At the r2SCAN level, BaCuZnAs₂ (P4/nmm) shows a net magnetic moment μ of 0.00 μB per atom.
At the r2SCAN fit to orders level, TlCuMnS₂ (Cc) (transition: Néel) shows a MFA antiferromagnetic transition temperature T_N by energy-mapping analysis of 626 K, a θ_CW (fit to energies of magnetic configurations) of -745 K, a spin-wave bandwidth from exchange constants fitted to magnetic orderings of 65 meV and a spin-wave velocity v_sw from exchange constants fitted to different magnetic orders of 29.3 km s⁻¹.
At the HSE06 level, WMoTe₄ (P3̄m1) shows a computed energy gap of 1.18 eV.
According to DD-r2SCANH with spin-orbit coupling, RhOF (P2₁/c) has a difference between the lowest direct and fundamental band gaps (E_dir − E_g) in DD-r2SCANH of 0.10 eV.
According to r2SCAN+rVV10, Ta₄WReTe₂ (P4mm) has a volume per atom of 19.6 Å^3/atom.
At the r2SCAN level, URhB₄ (Pbam) (remark: the magnetic order is undecided) shows a maximum local magnetic moment of 1.73 μ_B, a saturation magnetization of 0.00 T, a magnitude of the spin polarization at the Fermi level of 0.0 % and an energy advantage of parallel spin alignment over the best alternative arrangement of -3 meV per magnetic atom.
According to r2SCAN, W₂Fe₃Si (P6₃/mmc) (treated as non-magnetic) has a ρ of 13.04 g/cm3, an E_coh of 5.67 eV/atom and a density of states at the Fermi energy of 1.659 per eV per atom.
At the r2SCAN+rVV10 level, ZnSn₂Cl₆ (C2) shows a net magnetic moment μ of 0.00 μB per atom.
According to r2SCAN, Pt₆Sn₂Si (P6̄2m) has a formation enthalpy of -0.47 eV/atom.
According to HSE06, half-Heusler LiMgP (F4̄3m) has a Heyd–Scuseria–Ernzerhof (HSE06) bulk modulus B of 58 GPa, a shear modulus (HSE06) of 46 GPa and a Young's modulus calculated with HSE06 of 109 GPa.
At the PBE level, Tm2Pd4SnSb (R-3m) shows a bulk modulus B_0 of 109 GPa.
At the HSE06 level, KLYF (P2₁/c) shows a computed min. direct gap of 9.57 eV.
At the r2SCAN level, ScHfAl₄ (F4̄3m) shows a bulk modulus B_0 of 112 GPa.
According to r2SCAN+U, LiMnFe₄O₈ (C2/m) has a net magnetic moment μ of 0.29 μB per atom.
According to r2SCAN+rVV10, BaVS3 (Cmc21) has a computed min. direct gap of 0.46 eV.
At the a test of r2SCAN+rVV10's magnetic order (no splitting calculated) level, CsFeWCl7 (P42/mmc) shows an average altermagnetic spin splitting (HSE06) of 0.000 eV.
At the r2SCAN level, NaPt₂Sb₂ (P4/nmm) shows a formation enthalpy of -0.46 eV/atom.
According to r2SCAN, Rb2KYF6 (R3) has a net magnetic moment μ of 0.00 μB per atom.
According to r2SCAN, chalcopyrite zinc silicon arsenide has a bulk modulus B_0 of 77 GPa.
According to r2SCAN+rVV10, scandium(III) selenide (C2/m) has a ρ of 4.57 g/cm3, an energy above the convex hull of competing phases of -97 meV per atom and an E_coh of 5.28 eV/atom. Experimentally, Sc2Se3 (Fddd) has a cohesive energy of 4.91 eV per atom (heats of formation). Experimentally, Sc2Se3 (Sc2S3 type, orthorhombic, Fddd) has a density of 4.55 g/cm³ (298 K).
At the r2SCAN+D4 level, (CH₄O)₂(Br₂) (P2₁/c) shows a ρ of 2.03 g/cm3 and an energy above the convex hull of competing phases of 209 meV per atom.
According to r2SCAN, La₅CuGe₃ (P6₃/mcm) has a formation enthalpy of -0.68 eV/atom.
At the r2SCAN level, Na₂LiHg (F4̄3m) shows a ρ of 4.39 g/cm3, an energy above the convex hull of competing phases of 53 meV per atom, an E_coh of 1.19 eV/atom and a density of states at the Fermi energy of 0.46 per eV per atom.
According to r2SCAN, copper indium diselenide (Pna2₁) has a volume per atom of 24.6 Å^3/atom. As measured, CuInSe2 (I-42d) has a volume of 24.29 Å³/atom (diffraction).
According to r2SCAN, BaCa₂RhO₅ (Immm) has a ρ of 5.37 g/cm3, an energy above the convex hull of competing phases of 15 meV per atom and an E_coh of 5.32 eV/atom.
At the r2SCAN level, TiV₂S₄ (Pmna) shows a maximum local magnetic moment of 1.92 μ_B, a saturation magnetization of 0.00 T and an energy advantage of parallel spin alignment over the best alternative arrangement of -174 meV per magnetic atom.
At the r2SCAN+U+rVV10 level, MnTiI₄ (R3̄m) shows a computed energy gap of 1.88 eV.
At the r2SCAN+D4 level, Hg₂OI (C2/m) shows a net magnetic moment μ of 0.00 μB per atom.
At the PBE level, Li₄Y₃Al₃Si₄ (Immm) shows a volume per atom of 18.0 Å^3/atom.
At the r2SCAN+rVV10 level, Zn(NO₃)₂·2H₂O (P2₁/c) shows a formation enthalpy of -0.83 eV/atom. When it is measured, the formation enthalpy is -265.36 kcal/mol for Zn(NO3)2(H2O)2 (298.15 K).
At the r2SCAN+rVV10 level, Al3RhO6 (R-3) shows a formation enthalpy of -2.71 eV/atom.
At the r2SCAN level, LaTa₈N (I4mm) shows a bulk modulus B_0 of 123 GPa.